Simulation summary

Within PBE+U, ilmenite NiTiO3 in R-3 is found to have a largest local magnetic moment (spin contribution) of 1.780 μ_B. When it is measured, the ordered moment is 2.25 μB (ilmenite, for Ni). FeNiB2 in Amm2 was studied in vdW-DF2, where its net magnetic moment μ equals 0.29 Bohr magnetons per atom. Within DFT-r2SCAN, TiTa2 in P-3m1 is found to have a D(E) averaged from about 0.2 eV below to about 0.2 eV above EF of 1.454 states/eV per atom. Within PET-OMat-S (machine-learned potential), Al2AsSb in P3m1 is found to have a c44 of 27.25 GPa, a polycrystalline Poisson's ratio ν (Hill average) of 0.263, a calculated Vickers hardness (empirical relation) of 4.818 GPa, a vL (polycrystal) of 5.058 km s⁻¹, a polycrystalline transverse sound velocity of 2.867 km s⁻¹ and a Debye temperature (elastic) of 317.1 K. Within DFT-PBEsol, CrFeSb2 in P-3m1 is found to have a ΔEf of 0.05 eV atom⁻¹. Cs2Se in P2_1/c was studied in PBE+D3(BJ), where its atomic volume equals 43.4 A^3/atom. B20 MnSi (-1.2% uniaxial strain parallel to [110]) was studied in DFT (LDA), where its net magnetic moment μ equals 0.48 Bohr magnetons per atom. Experiment gives unstrained MnSi (P213) a saturation moment per atom of 0.2 μB (magnetization measurement). Within PBE+U, Gd2RuSn2 in C2/m is found to have a ΔEf of -0.56 eV atom⁻¹. Within DFT-PBE, NbVN2 in Pmm2 is found to have a D(E) averaged from about 0.2 eV below to about 0.2 eV above EF of 0.136 states/eV per atom, a VRH shear modulus G of 224.5 GPa, a Young's modulus (Voigt–Reuss–Hill average) of 543.2 GPa, a polycrystalline Poisson's ratio ν (Hill average) of 0.210, a vL (polycrystal) of 9.179 km s⁻¹ and a polycrystalline transverse sound velocity of 5.561 km s⁻¹. Ge3SiO8 in C2/m was studied in DFT-PBE, where its electron band mass equals 0.29 m₀. Within GLLB-SC, alpha-Si3N4 (-1% uniaxial strain parallel to [11-20]) is found to have a calculated minimum vertical band gap of 7.616 eV. When unstrained Si3N4 (P31c) is measured, the optical gap is 5.6 eV (powder, diffuse reflectance edge). Within DFT-PBEsol, InAl5As2Sb4 in P3m1 is found to have an electron band mass of 0.07 m₀. ZrTi3Si2Ge2 in Pm (-1.5% equibiaxial strain in (001)) was studied in DFT-PBE, where its calculated Eg equals 0.00 eV. AlBP2 in Pmn2_1 was studied in HSE06@PBE, where its calculated Eg equals 1.16 eV. vacancy-ordered double perovskite K2HfCl6 was studied in DFT-PBEsol, where its VRH shear modulus G equals 8.63 GPa, its Young's modulus (Voigt–Reuss–Hill average) equals 22.17 GPa, its c11 equals 24.83 GPa, its c12 equals 13.29 GPa and its c44 equals 11.31 GPa. Within SevenNet-0 (machine-learned potential), Ca7La in P-6m2 (-3% equibiaxial strain in (0001)) is found to have an atomic volume of 40.0 A^3/atom. Within DFT-PBE, Li2HgGeO4 in C222_1 (remark: doubtful: it includes the strain energy of another functional's geometry) is found to have a ΔEf of -1.53 eV atom⁻¹. KLaSi4 in Pmmm was studied in PET-OMat-S (machine-learned potential), where its lowest zone-center optical phonon frequency (negative if imaginary) equals 69.72 cm⁻¹. Within DFT-r2SCAN, ScAuGe in P63mc (at 15 GPa) is found to have a relative change in volume ΔV/V0 of -10.12 %. Na2NiV3O10 in Pm was studied in PBE+U, where its ΔEf equals -2.06 eV atom⁻¹. ScLuO3 in R-3c (on the lattice of YLuO3) was studied in DFT-PBEsol, where its mean NN distance equals 2.048 angstrom and its average Sc-site bond length (3 nearest neighbors) equals 1.999 angstrom. zincblende InN was studied in r²SCAN+rVV10, where its calculated Vickers hardness (empirical relation) equals 8.029 GPa, its vL (polycrystal) equals 5.569 km s⁻¹, its polycrystalline transverse sound velocity equals 2.781 km s⁻¹ and its Debye temperature (elastic) equals 372.1 K. When InN (P63mc) is measured, the Vickers hardness is 11.2 GPa and the Debye temperature is 660 K (298 K). Within DFT-PBEsol, FeGeSSe in Pmc2_1 (remark: not the ground state) is found to have a theoretical density of 5.540 g/cm³, a mean NN distance of 2.458 angstrom, an a-axis lattice constant of 3.736 angstrom, a cell parameter along the b axis of 3.761 angstrom, a c-axis length of 10.22 angstrom and an average Fe-site bond length (3 nearest neighbors) of 2.464 angstrom. Within DFT-PBEsol, Li3Bi in P63/mmc is found to have an a-axis lattice constant of 4.743 angstrom, a c-axis length of 8.427 angstrom, a theoretical density of 4.649 g/cm³, a mean NN distance of 2.737 angstrom, a shortest center-to-vertex distance in the Li coordination polyhedron of 2.737 angstrom and a longest Li bond length in the first coordination shell of 3.111 angstrom. Measurements on Li3Bi (cubic, Fm-3m) find a density of 4.98 g/cm³. Within DFT-r2SCAN, Ba3HfTi2O9 in Pmm2 is found to have an electron band mass of 0.88 m₀. Within SCAN, Si5C3 in Cm (+2.25% shear strain between [001] and [010]) is found to have a D(E) averaged from about 0.2 eV below to about 0.2 eV above EF of 0.100 states/eV per atom. Within MACE-MPA-0 (machine-learned potential), antiperovskite Fe3GaC is found to have a lowest zone-center optical phonon frequency (negative if imaginary) of 138.6 cm⁻¹. Within HSE06@PBE, Mg2ZnO3 in Immm (-1% biaxial strain in the (010) plane) is found to have a calculated minimum vertical band gap of 5.021 eV. Within DFT-r2SCAN, Na2MnV3O8 in R3c is found to have a largest local magnetic moment (spin contribution) of 4.460 μ_B. An ultrathin sheet of SnI2 was studied in DFT-PBEsol, where its E_vac − E_CBM equals 3.88 eV. Within HSE06@PBE, cubic GaP (-1.2% equibiaxial strain in (001)) is found to have a calculated minimum vertical band gap of 2.534 eV. Measurements on unstrained GaP (F-43m) find a smallest direct gap of 2.9 eV (300 K). Within DFT-PBE, NaBiTi2O6 in P4mm is found to have a theoretical density of 5.279 g/cm³, a mean NN distance of 1.959 angstrom, an a-axis lattice constant of 5.365 angstrom, a c-axis length of 4.629 angstrom and a shortest interatomic distance involving Bi of 2.283 angstrom. When Na0.5Bi0.5TiO3 (alloy, rhombohedral perovskite, R3c) is measured, the density is 6.01 g/cm³ (ceramic, X-ray density, powder XRD Rietveld).